We ran HSEsol on the potassium lead copper iodide K5Pb3CuI12 [No. 6] and found that its volume is 46.3 Å³/atom.
We ran HSE06 on HfGa3YCa2Si2O14 [No. 5] and found that its volume is 12.4 Å³/atom.
We ran r²SCAN on the bismuth oxide Bi2O3 [No. 220] and found that its volume is 21.9 Å³/atom. Experiment gives Bi2O3 (P-421c) a volume of 16.91 Å³/atom (diffraction).
When CuTi9C6Sb2 [No. 12] is calculated with GGA-PBEsol, the volume is 12.7 Å³/atom.
We ran r²SCAN+rVV10 on Bi11Ni7CoZrEr10 [No. 1] and found that its volume is 23.1 Å³/atom.
We ran r²SCAN+rVV10 on KScSnS3 [P21/m] and found that its volume is 24.3 Å³/atom.
We ran r²SCAN on NaLiB12C2 [Imma] and found that its volume is 7.2 Å³/atom.
When Ni10Pt6SiTe31 [P3m1] is calculated with r²SCAN, the volume is 24.3 Å³/atom.
We ran r²SCAN+rVV10 on the terbium selenide Tb2Se3 [No. 70] and found that its volume is 28.8 Å³/atom.
When Ba3CaMg2Sn3 [P4/nmm] is calculated with r²SCAN, the volume is 35.1 Å³/atom.
When the Pt-Cd compound PtCd [No. 51] is calculated with r²SCAN, the volume is 17.1 Å³/atom.
We ran r²SCAN+D4 on LiSbS2 [No. 62] and found that its volume is 22.0 Å³/atom.
We ran r²SCAN on Ga2Ti5N3 [R-3m] and found that its volume is 12.2 Å³/atom.
When NaTa11B4Bi2 [No. 119] is calculated with r²SCAN, the volume is 16.5 Å³/atom.
When Hf7Sr16GeO32 [No. 10] (no spin) is calculated with PBE0, the volume is 14.9 Å³/atom.
When Mg3MnB8F32 [No. 12] is calculated with r²SCAN+rVV10, the volume is 11.1 Å³/atom.
When AlGa2BaLiN4 [No. 87] is calculated with r²SCAN+rVV10, the volume is 12.5 Å³/atom.
When Mo3P [I-42m] is calculated with r²SCAN+rVV10, the volume is 14.4 Å³/atom. In experiments on it, the volume is 14.46 Å³/atom (173 K, diffraction).
When the Pt-In compound Pt3In5 [No. 166] is calculated with r²SCAN, the volume is 20.8 Å³/atom.
We ran r²SCAN on the scandium zirconium nitride ScZr3N3 [No. 221] and found that its volume is 13.6 Å³/atom.
When ordered Mg0.75Zn0.25O [No. 221] is calculated with r²SCAN+rVV10, the volume is 9.3 Å³/atom.
When the barium palladium selenide BaPdSe [No. 139] is calculated with r²SCAN, the volume is 31.9 Å³/atom.
We ran HSE06 on Ge2AsP [P63mc] and found that its volume is 25.4 Å³/atom.
When the niobium indium nitride Nb2InN [No. 194] is calculated with r²SCAN, the volume is 15.6 Å³/atom.